Calculated properties

Calculations on a (001) film of Nb3Au2 (about 8 Å thick) with LDA yield a work function Φ of 5.0 eV.
Calculations on the (110) surface of rock-salt InP (Fm-3m) (9.8 Å film) with PBEsol yield a work function Φ of 4.7 eV. In the lab, InP (F-43m) shows a work function of 4.65 eV ((110) face).
Calculations on a (010) slab of orthorhombic TiNbO4 (Cmmm) (10.2 Å film) with PBE yield a work function Φ of 4.2 eV.
Calculations on a (10-10) slab of rhombohedral ZnGeN2 (zinc germanium nitride) (R-3m) (5.1 Å film) with PBEsol yield a work function Φ of 5.4 eV.
With PBEsol, we obtain for a (11-20) slab of trigonal CaAl2Si2 (P-3m1) (6.2 Å film) a work function Φ of 4.2 eV.
With LDA, we obtain for a sheet of 2H-NbSe2 (P63/mmc) (1 layer) a work function Φ of 5.8 eV. When NbSe2 (P63/mmc) is measured, the work function is 5.9 eV.
Calculations on the (110) surface of W3Mo2 (C2/m) (8.4 Å film) with PBEsol yield a work function Φ of 4.3 eV.
Calculations on a (100) slab of tetragonal SrCu2Sb2 (P4/nmm) (9.1 Å film) with r2SCAN yield a work function Φ of 4.1 eV.